Calculated properties

When the neutral In_i defect in Ga6InP7 [P1] (relative to the pure elements, supercell of 28 atoms) is calculated with r2SCAN+D4 (remark: doubtful), the formation energy is 4.72 eV. When hematite (ferric oxide) is calculated with HSEsol, the magnetic moment per atom is 2.00 μ_B/atom. In experiments on it, the saturation moment per atom is 0.002 μB (α (hematite), in a saturating field, along perpendicular to [111], weak ferromagnetic moment of canted antiferromagnet). We ran PBEsol on the (10-10) surface of Y3NiCu2Al3 [P-62m] (6.0 Å film) (remark: doubtful) and found that its DOS near E_F (about ±0.2 eV) is 0.964 states/eV per atom. When Pb3Mg2Se3S2 [Imm2] is calculated with r2SCAN, the m_e* is 0.29 m_e. We ran LDA on WVGeSi3 [P4mm] (remark: doubtful: it includes the strain energy of another functional's geometry) and found that its heat of formation is -0.37 eV/atom. When a neutral Ca vacancy (site 2 of 2) in Ca3InN3 [Cmcm] (28-atom cell) is calculated with r2SCAN, the total spin magnetic moment of the cell is 2 μB and the highest spin moment of any atom is 0.357 μB. We ran HSE06 on Os substituting for Fe in ε-FeSi [P213] (1 in 16) and found that its theoretical largest gap near E_F is 1.402 eV and its theoretical energy of the lowest unoccupied state relative to the highest occupied state is 1.402 eV. As measured, undoped FeSi (cubic B20, P213) has a band gap of 0.07 eV (single crystal, infrared reflectivity). When Mo2TiSi5Ge [C2] is calculated with PET-OMat-S (machine-learned potential), the heat of formation is -0.44 eV/atom. When the Se_P defect in Al2In2PAs3 [P-4m2] (substituted fraction x = 1/4) is calculated with r2SCAN, the theoretical largest gap near E_F is 1.204 eV and the theoretical energy of the lowest unoccupied state relative to the highest occupied state is 0.000 eV. When the neutral V_N defect (next to 1 Ga) in Ga2In2N3As [R3m] (relative to the pure elements, supercell of 32 atoms) is calculated with r2SCAN+rVV10 (remark: doubtful: it includes the strain energy of another functional's geometry), the formation energy is 1.90 eV. We ran SevenNet-0 (machine-learned potential) on BaCaCdPBi [Cmc21] and found that its Hill-averaged shear modulus G_H is 8.66 GPa, its aggregate Young's modulus Y (VRH) is 23.79 GPa, its highest Γ-point phonon frequency of the simulation cell is 213.8 cm^-1, its ν_VRH is 0.373, its isotropic aggregate V_P is 2.753 km s⁻¹ and its S-wave velocity of the polycrystalline material is 1.240 km s⁻¹. We ran r2SCAN on Er substituting for Ti in B2 TiRu [Pm-3m] (1 in 16) and found that its DOS near E_F (about ±0.4 eV) is 0.371 states/eV per atom, its spin polarization ratio near the Fermi energy is -33.64 %, its total spin magnetic moment of the cell is 2.787 μB and its highest spin moment of any atom is 2.865 μB. We ran HSE06 on the (11-20) surface of MgLaCuP2 [P3m1] (6.2 Å film) and found that its theoretical electronic band gap is 1.10 eV. We ran r2SCAN on Ga3In2As3Sb2(010) surface [Cm] (film 8.5 angstroms in thickness) and found that its average nearest-neighbor distance ⟨d_NN⟩ is 2.523 Å, its extent of the slab's atomic coordinates along the surface normal is 7.280 Å and its minimum distance between any two atoms is 2.425 Å. When Mg4Te3SO16 [P-43m] is calculated with PBEsol, the heat of formation is -1.57 eV/atom. When Si substituting for C in YAlCO [P63mc] (1 in 8) is calculated with B1WC, the theoretical largest gap near E_F is 1.501 eV and the theoretical energy of the lowest unoccupied state relative to the highest occupied state is 1.501 eV.